Calculated properties

Crystal & Space group & System & experimental value & Theory & Remark & Highest phonon wavenumber at q = 0 (without LO–TO splitting) [cm^-1] \\
\hline
monoclinic Zn$_{5}$CdS$_{4}$Te$_{2}$ & #8 & - & - & Stillinger-Weber (force field) & without LO-TO splitting & 435 \\
trigonal Pt$_{2}$LaSrSb$_{2}$ & #164 & - & - & r²SCAN & without LO-TO splitting & 185 \\
Ti3TaZn2 & P-3m1 & - & - & PET-MAD-S 1.6 (machine-learned potential) & without LO-TO splitting & 260 \\
tetragonal AuLa$_{3}$N$_{3}$ & #123 & - & - & PET-OMat-S (machine-learned potential) & without LO-TO splitting & 559 \\
rutile SnO$_{2}$ & - & -1% uniaxial deformation along [001] & unstrained SnO2 (rutile, P42/mnm): highest zone-centre phonon = 779.5 cm⁻¹ (powder, 80 K, Raman spectroscopy) & MACE-MPA-0 (machine-learned potential) & without LO-TO splitting & 708 \\
hexagonal FeInO$_{3}$ & - & - & - & MACE-MPA-0 (machine-learned potential) & not the ground state; without LO-TO splitting & 521 \\
Ca3SeC3 & Cmmm & - & - & PET-MAD-S 1.6+D3(BJ) (machine-learned potential) & without LO-TO splitting & 1702 \\
tetragonal ordered Cd$_{0.6}$Zn$_{0.4}$Te & #119 & - & - & GGA-PBEsol & without LO-TO splitting & 184 \\
orthorhombic In$_{3}$SbP$_{2}$As$_{2}$ & #38 & constrained to the In$_{3}$GaP$_{2}$As$_{2}$ lattice & - & PET-MAD-S 1.6 (machine-learned potential) & without LO-TO splitting & 333 \\
hexagonal Ni$_{5}$Ta & #189 & -4.5% uniaxial deformation along [0001] & - & MACE-MPA-0 (machine-learned potential) & without LO-TO splitting & 304 \\
triclinic NaSeO$_{4}$ & #2 & - & - & GGA-PBEsol & without LO-TO splitting & 932 \\
rhombohedral ordered BeMgSe$_{0.5}$Te$_{1.5}$ & #160 & - & - & GGA-PBEsol & without LO-TO splitting & 516 \\
Cs2KRbAu2P2 & Pm & - & - & GGA-PBEsol & without LO-TO splitting & 308 \\
orthorhombic Nb$_{6}$TiZr$_{2}$ & #69 & - & - & GGA-PBEsol & without LO-TO splitting & 189 \\
tetragonal Ni$_{3}$LaSi & #99 & - & - & GGA-PBEsol & without LO-TO splitting & 375 \\
orthorhombic Ru$_{3}$W & #65 & constrained to the WMo$_{3}$ lattice & - & PET-MAD-S 1.6 (machine-learned potential) & without LO-TO splitting & 150 \\
monoclinic ICl & #14 & - & - & rVV10 & without LO-TO splitting & 291 \\
tetragonal SnCu$_{2}$MgTe$_{4}$ & #82 & - & - & r²SCAN & without LO-TO splitting & 256 \\
rhombohedral CsBrCl$_{2}$ & #166 & - & - & GGA-PBEsol & without LO-TO splitting & 274 \\
tetragonal Ti$_{2}$ZrGeO$_{8}$ & #82 & constrained to the Hf$_{2}$ZrGeO$_{8}$ lattice & - & r²SCAN & without LO-TO splitting & 713 \\
rhombohedral ordered Hg$_{0.5}$Zn$_{0.5}$S$_{0.5}$Se$_{0.5}$ & #160 & -0.5% (0001) biaxial strain & - & Stillinger-Weber (force field) & without LO-TO splitting & 426 \\
hexagonal CoReGe & #194 & - & - & HSE & without LO-TO splitting & 271 \\
monoclinic ordered Zn$_{0.5}$Hg$_{0.5}$Se & #8 & +2% uniaxial deformation along [001] & - & r²SCAN & without LO-TO splitting & 202 \\
orthorhombic NiTe$_{2}$ & #58 & - & - & PET-OMat-S (machine-learned potential) & without LO-TO splitting & 192 \\